Simulation summary

crystal & symmetry & case & theory & remark & calculated minimum direct band gap [eV] & measured \\
\hline
HfO2 & Pca21 & +1% uniaxial strain along [100], other dimensions held & HSE06@PBE & - & 6.512 & unstrained HfO2 (phase not stated): smallest direct gap 5.9 eV \\
GaAgSr$_{2}$O$_{4}$ & P4/mmm, No. 123 & under +1.5% shear between [110] and [001] & HSE06@PBE & - & 3.249 & - \\
MgO & - & uniaxial [110] strain of +1.5%, laterally clamped & GLLB-SC & - & 7.739 & unstrained MgO (Fm-3m): band gap 7.77 eV \\
half-Heusler TiPtGe & F-43m & - & DFT (PBEsol) & - & 1.798 & - \\
SnZn$_{2}$SiO$_{6}$ & R3, No. 146 & - & PBE0@PBE & - & 4.367 & - \\
Ag2TaNbO6 & R-3 & - & DFT-LDA & - & 1.393 & - \\
TiSrO$_{3}$ & P4mm, No. 99 & - & DFT (PBE) & - & 2.431 & TiSrO3 (cubic perovskite, Pm-3m): smallest direct gap 3.75 eV (Γ-Γ) \\
Nb$_{2}$MgO$_{6}$ & P$\bar{4}$2$_{1}$m, No. 113 & +1.5% strain applied along the [110] axis & HSE06@PBE & - & 4.548 & unstrained Nb2MgO6 (Pbcn): optical gap 4.2 eV (single crystal, 15 K, optical absorption edge) \\
Ti$_{2}$PbBaO$_{6}$ & P4/mmm, No. 123 & - & HSE03 & - & 2.960 & - \\
Al$_{5}$P$_{2}$As$_{2}$Sb & Imm2, No. 44 & - & HSE06+D3(BJ) & - & 1.674 & - \\
MoWO$_{6}$ & P2$_{1}$/m, No. 11 & - & r2SCAN+rVV10 & - & 2.350 & - \\
NbTaK$_{2}$O$_{6}$ & R3m, No. 160 & under an applied pressure of 6 GPa & DFT (PBE) & - & 2.010 & - \\
BN & Fmm2, No. 42 & biaxially strained by -2.4% in the (010) plane & GFN1-xTB (tight binding) & - & 4.045 & BN (hexagonal (layered), P63/mmc): smallest direct gap 6.42 eV (film, 300 K, photocurrent excitation spectroscopy) \\
tetragonal BiOCl & P4/nmm & - & GW (G₀W₀@PBEsol) & - & 3.806 & smallest direct gap 3.5 eV (298 K, optical absorption) \\
ZnCdSeTe & P3m1, No. 156 & biaxially strained by +3% in the (10$\bar{1}$0) plane & HSE06 hybrid DFT & - & 1.232 & - \\
GaB$_{5}$N$_{3}$P$_{3}$ & P$\bar{6}$m2, No. 187 & under an applied pressure of 1.5 GPa & GLLB-SC & - & 0.925 & - \\
BiCuSCl$_{2}$ & Cmcm, No. 63 & - & r2SCAN+D3(BJ) & - & 0.803 & band gap 1.44 eV (polycrystal, optical transmission) \\
YAlBN3 & P3m1 & - & HSE06 hybrid DFT & - & 2.926 & - \\
HgS & P6$_{3}$mc, No. 186 & - & HSE06 hybrid DFT & - & 0.435 & HgS (α (cinnabar), P3121): band gap 2.03 eV (298 K, direct) \\
wurtzite-derived ZnSiN$_{2}$ & - & under +4.5% shear between [010] and [001] & HSE06@PBE & - & 4.895 & - \\
ZnCd$_{2}$MgS$_{4}$ & P3m1, No. 156 & - & HSE06@PBE & - & 2.690 & - \\
hexagonal diamond (C) & - & - & GW (G₀W₀@PBE) & - & 6.675 & C (Fd-3m): smallest direct gap 7.3 eV (ultraviolet reflectance with Kramers-Kronig analysis) \\
HfY$_{2}$GeO$_{7}$ & Cm, No. 8 & under an applied pressure of 2.5 GPa & r2SCANh & - & 3.834 & - \\
AgNaCl$_{2}$ & P4/mmm, No. 123 & - & HSE06 hybrid DFT & - & 4.976 & - \\
ZrPbO$_{2}$Se & P4/mmm, No. 123 & - & DFT (PBEsol) & - & 1.013 & - \\
Al$_{2}$GaInN$_{4}$ & P$\bar{4}$2m, No. 111 & - & DFT-LDA & - & 2.092 & - \\
In$_{3}$Sb$_{2}$As & P3m1, No. 156 & - & B3LYP & doubtful: the run may have ended in a false, metastable or unconverged electronic or spin state & 0.534 & - \\
Li$_{7}$AuO$_{4}$ & R$\bar{3}$m, No. 166 & under an applied pressure of 16 GPa & PBE0@PBE & - & 5.553 & - \\
cubic AlLaO$_{3}$ & - & biaxially strained by +2.4% in the (111) plane & WC & - & 3.346 & unstrained AlLaO3 (perovskite, R-3c): band gap 5.6 eV \\
phenacite-type Ge$_{3}$N$_{4}$ & - & +3.6% strain applied along the [1$\bar{1}$00] axis & r2SCAN meta-GGA & - & 2.433 & - \\
MgI2 & - & sheet, +1.6% uniaxial strain in its plane, at right angles to a shortest lattice vector & PBE+D3(BJ) & - & 4.053 & - \\
LiPNF & R3m, No. 160 & keeping the LiAsNF lattice & PBE0@PBE & - & 3.635 & - \\